First-principles data

Crystal, Space group, Case, Method, Remark, Mean atomic volume [Å^3/atom], observed
NaYGe2O6, P4/mmm, -, DFT-PBEsol, -, 10, -
ordered Ta0.5Nb0.5N, "Pmm2, #25", -, DFT (LDA), -, 10, -
VFe2Sr3O8, "P1, #1", -, PBE+U, -, 13, -
TaSbO5, "I4mm, #107", at 7.5 gigapascals, PET-OMAD-S (machine-learned potential), -, 17, -
1T-hafnium diselenide, -, biaxially strained by +2% in the (0001) plane, DFT (LDA), -, 24, -
Co4Ni4Si3Ge, Pm, -2% uniaxial strain along [010], GFN1-xTB (tight binding), -, 11, -
Ba2ZrTiO6, P4/mmm, +1% uniaxial strain along [001], PET-OMAD-S (machine-learned potential), -, 14, -
wurtzite gallium antimonide, -, -, DFT-PBE, -, 30, -
NiAs-type chromium monotelluride, "P63/mmc, #194", biaxially strained by -1% in the (0001) plane, DFT-PBE, not the ground state, 22, unstrained CrTe (P63/mmc): volume 21.31 Å³/atom (diffraction)
LiSbO2, "Pmma, #51", biaxially strained by +2% in the (001) plane, DFT-PBE, -, 15, -
CaZrMoO6, P312, -, DFT-PBEsol, -, 13, -
ordered In0.25Ga0.75P0.75Sb0.25, "Pmm2, #25", uniaxial strain ∥ [100]: -2.4%, DFT-PBE, -, 24, -
GaCoAu2F7, "Imma, #74", -, PBE+U, -, 14, -
Ga3AlN2P2, Cmm2, +2.4% biaxial strain in the (001) plane, DFT-PBE, -, 16, -
Mo3TiN4, "P-6m2, #187", uniaxial strain ∥ [11-20]: +0.8%, DFT-PBEsol, -, 10, -
ZrNb3Al2C2, P3m1, at 6 GPa, MACE-MPA-0 (machine-learned potential), -, 15, -
ordered Si0.25Ge0.75O2, "Pmm2, #25", -, rigid-ion Morse (force field), -, 9, -
HgCdS2, P3m1, -, DFT (LDA), -, 24, -
Hg4ZnSe5, R3m, -1% biaxial strain in the (0001) plane, BLYP, -, 30, -
WTa3Hf2C6, "Cm, #8", biaxially strained by -1% in the (001) plane, SevenNet-0 (machine-learned potential), -, 11, -
CoK3Ge2O7, "C2/c, #15", -, PBE+U, -, 18, -
GaPbAg4La2, "R-3m, #166", -, PET-MAD-S 1.6 (machine-learned potential), -, 23, -
CoRh, "P3m1, #156", biaxially strained by +2.4% in the (0001) plane, DFT-PBEsol, -, 13, -
ordered Sc2FeIn0.5Al0.5, "Pmmm, #47", biaxially strained by -2.4% in the (010) plane, MACE-MPA-0 (machine-learned potential), -, 18, -
MoWTa, "Fmm2, #42", biaxially strained by +3% in the (001) plane, DFT (LDA), -, 16, -
W3TaS8, "Cm, #8", biaxially strained by +1% in the (100) plane, GFN1-xTB (tight binding), -, 17, -
PtHfS4, "P2/m, #10", biaxially strained by +0.75% in the (100) plane, r2SCAN+D3(BJ), -, 21, -
Co3BAsO7, "Cm, #8", -, PBE+U, -, 12, -
NiCoRuSi6, "P3m1, #156", at 3 gigapascals, DFT-PBEsol, -, 13, -
Cs2RbF3, I4/mmm, -, DFT-PBEsol, -, 25, -
TaSi2C3, P3m1, -, PET-MAD-S 1.6 (machine-learned potential), -, 12, -
PbCdSe2, "P4/mmm, #123", -, PET-OMat-S (machine-learned potential), -, 27, -